First-principles data

ZrCl2 (space group P63/mmc)
functional: r2SCAN+rVV10
cell volume per atom: 21 A^3/atom
measured: ZrCl2 (R3m): volume 21.33 Å³/atom (diffraction)

thallium silver indium sulfide (TlAg4In3S8) (space group #115)
functional: r2SCAN+rVV10
cell volume per atom: 24 A^3/atom

NF3 (space group #160)
functional: r2SCAN+rVV10
cell volume per atom: 14 A^3/atom

BiNOF6 (space group R3)
functional: r2SCAN+rVV10
cell volume per atom: 14 A^3/atom

calcium nickel germanide (Ca2Ni3Ge) (space group #166)
functional: r2SCAN+rVV10
cell volume per atom: 16 A^3/atom

potassium lithium silicide (K3LiSi4) (space group #62)
functional: r²SCAN
cell volume per atom: 30 A^3/atom

CoGeTe (space group Pbca)
functional: r2SCAN+rVV10
cell volume per atom: 18 A^3/atom

zinc scandium selenide (ZnScSe) (space group #129)
functional: r²SCAN
cell volume per atom: 19 A^3/atom